Computed values

| formula | symmetry | case | experiment | method | remark | result |
|---|---|---|---|---|---|---|
| InGa5N6 | No. 8 | +3% uniaxial strain along [001], other dimensions held | - | r2SCAN | - | electron effective mass 0.14 m_e |
| TiSnAs2S2 | No. 44 | - | - | MACE-MPA-0 (machine-learned potential) | - | formation energy -0.48 eV/atom |
| SrAl2TiO6 | No. 121 | - | - | PBEsol | - | hole mass (harmonic mean over directions) 1.008 m_e |
| BaNi2As2O8 | No. 148 | on the lattice of BaNi2P2O8 | - | TPSS | doubtful | electron effective mass 4.42 m_e |
| AgSbTi2O6 | R3 | -2.25% biaxial strain in the (0001) plane, other dimensions held | - | PBE | - | mean distance to the nearest neighbour 1.974 Å; shortest distance from O to its first shell of neighbours 1.853 Å; longest distance from O to its first shell of neighbours 2.105 Å |
| VFeSb | F-43m | - | - | r2SCAN | - | lowest optical phonon at the zone centre (negative if imaginary) 226.8 cm⁻¹ |
| BaIrAgIn2 | No. 107 | +1% uniaxial strain along [110] | - | PET-MAD-S 1.6 (machine-learned potential) | - | volume 25.2 Å³/atom |
| YTaBr7Cl | P1 | - | - | optB88-vdW | doubtful | hole mass (harmonic mean over directions) 1.600 m_e |
| Os2HgZn4Ga | R-3m | - | - | RPBE | - | formation energy 0.31 eV/atom |
| HfSi5C5Sn | No. 156 | at 5 GPa | - | PET-OMat-S (machine-learned potential) | - | volume 12.8 Å³/atom |
| La2YAlO6 | No. 187 | on the lattice of La2ScAlO6 | - | PBEsol0 | - | calculated band gap 5.79 eV |
| 4H diamond (carbon) | No. 194 | - | C (Fd-3m): volume 5.67 Å³/atom (323 K, diffraction) | PET-OMat-S (machine-learned potential) | - | volume 5.7 Å³/atom |